First-principles data

hafnium molybdenum titanium oxide HfMoTiO₆ (space group P3m1) by DFT (PBEsol) => maximum site-projected spin moment 1.583 μ_B
sodium cadmium iron fluoride NaCdFe₂F₉ (space group C2/c) by PBE+U => maximum site-projected spin moment 4.420 μ_B
CaFe2Mn2O8 (space group C2/m) by DFT (r2SCAN) => maximum site-projected spin moment 4.060 μ_B
MgP₂Mo₂O₁₀ (space group P1) by DFT (r2SCAN) => maximum site-projected spin moment 1.826 μ_B
ScBiMn2O6 (space group R3), +1.2% uniaxial strain along [0001] by DFT (PBEsol) => maximum site-projected spin moment 3.974 μ_B, E_strain 0.511 meV per atom, uniaxial normal stress (compression negative) 1.462 GPa
calcium chromium niobium oxide CaCrNbO₅ (space group C2/c) by PBE+U => maximum site-projected spin moment 2.850 μ_B
BaGd2S4 (space group Pnma) by PBE+U => maximum site-projected spin moment 6.860 μ_B
cesium vanadium molybdenum oxide CsVMo₂O₈ (space group P3̄m1), under 8 GPa by DFT (r2SCAN) => maximum site-projected spin moment 1.516 μ_B
hafnium zirconium titanium sulfide HfZr₂TiS₈ (space group Pmm2) by DFT (PBE) => maximum site-projected spin moment 0.205 μ_B
skutterudite Fe₄LaAs₁₂ by DFT (PBE) => maximum site-projected spin moment 0.170 μ_B
LiYCr3O8 (space group P3m1) by DFT (r2SCAN) => maximum site-projected spin moment 2.190 μ_B
FePO₄ (space group Cmcm), +2% biaxial strain parallel to (001) by DFT (PBE) => maximum site-projected spin moment 3.983 μ_B, E_strain 6.014 meV per atom, average in-plane stress (tensile positive) 4.504 GPa; vs expt.: FePO4 (Pnma): ordered moment = 4.15 μB (for Fe, at 2 K, by neutron diffraction, on a powder)